DFT results

CsIBr [Cm] by MS1 → theoretical lowest direct band-gap energy E_dir 1.773 eV
W3CP [Cmcm] by SevenNet-l3i5 (machine-learned potential) (remark: doubtful: it relaxed to a cell whose proportions differ from the given one's by over 8%) → lowest q = 0 optical phonon frequency ν_opt (minus sign if imaginary) -50.45 cm^-1
C15 ZrCr2, +3% biaxial strain in the (111) plane by r2SCAN meta-GGA → volume 15.2 Å^3/atom [expt.: unstrained ZrCr2 (Fd-3m): volume = 15.65 Å³/atom (diffraction)]
NiHgC6N6 [Fm-3m] by DFT (PBEsol) → lowest q = 0 optical phonon frequency ν_opt (minus sign if imaginary) 21.72 cm^-1, relative permittivity εr (electronic contribution, averaged over directions) 2.729, polarization-averaged long-wavelength refractive index 1.652, Δn (ne − no) 0.000